First-principles data

We ran PBEsol on the Fe2PtTa (100) surface (space group I-4m2, #119) (film 7.4 angstroms in thickness) and found that its magnetic moment per atom is 0.97 μ_B/atom.
We ran N12 on Co12NiPtRh2 (space group I4/mmm, #139) and found that its magnetic moment per atom is 1.32 μ_B/atom.
We ran r2SCAN on a (110) slab of Co5Ir4 (≈11-Å-thick layer, film plane {100} in the underlying cubic frame) and found that its magnetic moment per atom is 1.26 μ_B/atom.
When Al2O7V2 (space group C2/c, #15) is calculated with HSE06, the magnetic moment per atom is 0.18 μ_B/atom.
We ran PBEsol on the CrHfN (100) surface (space group P4/nmm, #129) (film 9.3 angstroms in thickness) (remark: doubtful) and found that its magnetic moment per atom is 0.16 μ_B/atom.
Experimentally, NiTiO3 (R-3) has a saturation moment per atom of 0.446 μB (in a saturating field, 1.5 K, pulsed-field magnetisation). We ran N12-SX on ilmenite NiTiO3 (space group R-3) and found that its magnetic moment per atom is 0.40 μ_B/atom.
We ran LDA on Mn3RhTe8 (space group R-3m, #166) and found that its magnetic moment per atom is 0.69 μ_B/atom.
When AsNiO4 (space group I41md, #109) is calculated with r2SCAN, the magnetic moment per atom is 0.17 μ_B/atom.